Formula, Space group, Case, Theory, Remark, Result, experiment
cubic perovskite lead hafnate, -, -, PW91, -, calculated smallest valence-to-conduction band gap at the same k-point 2.462 eV, "PbHfO3 (perovskite, Pbam): band gap = 3.4 eV (optical measurement)"
AgBiV2O7, C2, -, PET-OMAD-S (machine-learned potential), -, softest optical mode frequency at q = 0 (negative if unstable) 56.34 cm⁻¹, -
ordered Hf0.25Zr0.5Ti0.25O2, "Pmm2, no. 25", under 5 GPa, LDA, -, calculated smallest valence-to-conduction band gap at the same k-point 2.897 eV, -
Pb2MgS2Se, "P-3m1, no. 164", under biaxial strain of +1% in the (0001) plane, r2SCAN+rVV10, -, atomic volume 24.4 Å³ per atom, -
PdPt5GeSi5, "Pm, no. 6", -, PBE, -, heat of formation -0.55 eV atom⁻¹, -
ordered KCl0.5Br0.5, "P4/mmm, no. 123", -, PBE, -, cell length a 4.632 angstrom; c lattice constant 6.550 angstrom; density 2.287 g/cm³; average nearest-neighbor distance 3.275 angstrom; shortest Br–neighbor distance in the first coordination shell 3.275 angstrom; longest center-to-vertex distance in the Br coordination polyhedron 3.275 angstrom, -
SiC3, "P-6m2, no. 187", -, r2SCAN+rVV10, -, atomic volume 12.4 Å³ per atom, -
Cr3Fe3GaBi, "Pm, no. 6", -, PBEsol, -, cell length a 5.302 angstrom; length of lattice vector b 4.197 angstrom; c lattice constant 5.368 angstrom; density 9.614 g/cm³; average nearest-neighbor distance 2.472 angstrom; angle between the a and c axes of the conventional cell 119.5 degrees, -
Mo2Cr2CN3, "P-6m2, no. 187", "P-6m2-ordered, unlike-pair fraction 15%", PBEsol, -, density 8.058 g/cm³; average nearest-neighbor distance 2.070 angstrom; cell length a 2.794 angstrom; c lattice constant 21.34 angstrom, -
La2PtSiO6, "P4/mmm, no. 123", -, SevenNet-0 (machine-learned potential), -, atomic volume 12.6 Å³ per atom, -
Fe2PtNi, "Cmmm, no. 65", -, LDA, -, N(E) within ~0.2 eV of EF 0.704 states/eV per atom; avg. Fermi velocity vF 3.818 10⁵ m/s; spin polarization around the Fermi energy -39.04 %; highest spin magnetic moment among all atomic sites 2.670 μB, -
Ga6AlP2As5, R3m, +2% uniaxial strain along [0001], SevenNet-0 (machine-learned potential), -, atomic volume 23.1 Å³ per atom, -
ordered W0.5Mo0.5O3, "P4mm, no. 99", -, r2SCAN, doubtful, hole conductivity effective mass (directional harmonic mean) 1.599 m_e, -
Be3AlPBi2, P-6m2, at 8 GPa, PBE, -, cell length a 3.680 angstrom; c lattice constant 10.78 angstrom; density 6.606 g/cm³; average nearest-neighbor distance 2.313 angstrom; shortest P–neighbor distance in the first coordination shell 2.043 angstrom; longest center-to-vertex distance in the P coordination polyhedron 2.124 angstrom, -
ZrTiO4, P-4m2, -, rigid-ion Morse (force field), -, atomic volume 11.3 Å³ per atom, -
NiWO4, P2/c, -1.5% biaxial strain in the (001) plane, r2SCAN, -, net magnetization 0.33 μB per atom, -
Ba2ZrSnO6, "P4/mmm, no. 123", -1.5% axial strain in the [001] direction, PBEsol, doubtful, hole conductivity effective mass (directional harmonic mean) 1.168 m_e, -
hexagonal gallium(III) phosphide, -, -, LDA, -, hole conductivity effective mass (directional harmonic mean) 0.251 m_e; Hill shear modulus 52.23 GPa; Young's modulus E in the Hill approximation 131.8 GPa; second-order elastic constant C11 168.7 GPa; second-order elastic constant C12 61.33 GPa, "GaP (F-43m): shear modulus = 56.5 GPa; GaP (zincblende, F-43m): hole mass = 0.5 m_e (300 K), Young's modulus = 142.9 GPa (isotropic polycrystal average)"
ordered Mg0.5Cd0.5GeO3, "R3, no. 146", in the MgCdSn2O6 lattice, PBEsol, -, calculated energy gap 0.95 eV, -
WS2 (tungsten disulphide), -, "nanosheet, under an in-plane biaxial strain of +3%", revPBE, -, softest optical mode frequency at q = 0 (negative if unstable) 274.2 cm⁻¹, -
Eu2HgBi, "Fm-3m, no. 225", -, PBE, doubtful, N(E) within ~0.2 eV of EF 0.890 states/eV per atom; spin polarization around the Fermi energy 56.31 %, -
Co3Ni2Si10, C2/m, -, MACE-MPA-0 (machine-learned potential), -, bulk modulus K 191 GPa, -
LuBiAl2O6, P4/mmm, -, r2SCAN, -, effective mass of electrons 0.36 m_e, -
LaCrTeO6, "P-31c, no. 163", -, SCAN, doubtful: it includes the strain energy of another functional's geometry, heat of formation -2.47 eV atom⁻¹, -
Mn3CdZn2, "Cmmm, no. 65", -, PBEsol, -, heat of formation 0.23 eV atom⁻¹, -
cotunnite-type calcium hydride, -, sheared by +2.25% between the [001] and [100] axes, PBE0@PBE, -, calculated smallest valence-to-conduction band gap at the same k-point 5.699 eV, -
ScAlO3 (scandium aluminate), "R-3, no. 148", "R3-ordered, unlike-pair fraction 64%", PBE, doubtful, effective mass of electrons 3.81 m_e, -
BaSb2Cr2O8, "R-3, no. 148", -, PBE+U, -, cell length a 5.348 angstrom; c lattice constant 23.20 angstrom, -
BAlAsBi, R3m, -, PBE+D3(BJ), -, atomic volume 21.8 Å³ per atom, -
ordered Hf0.5Zr0.5Cl4, "P2, no. 3", under biaxial strain of +1% in the (100) plane, LDA, -, strain energy 0.527 meV/atom; ⟨σ∥⟩ (tension positive) 0.331 GPa, -
CsCl-type PtAl, -, "under biaxial strain of +1.5% in the (001) plane, other dimensions fixed", r2SCAN, -, N(E) within ~0.2 eV of EF 0.323 states/eV per atom; strain energy 8.707 meV/atom; ⟨σ∥⟩ (tension positive) 5.960 GPa, -
AuNiPdSn, "P3m1, no. 156", under biaxial strain of -3% in the (11-20) plane, PBE, "doubtful: the k-mesh, or the interpolation on it, may be too coarse", N(E) within ~0.2 eV of EF 0.495 states/eV per atom, -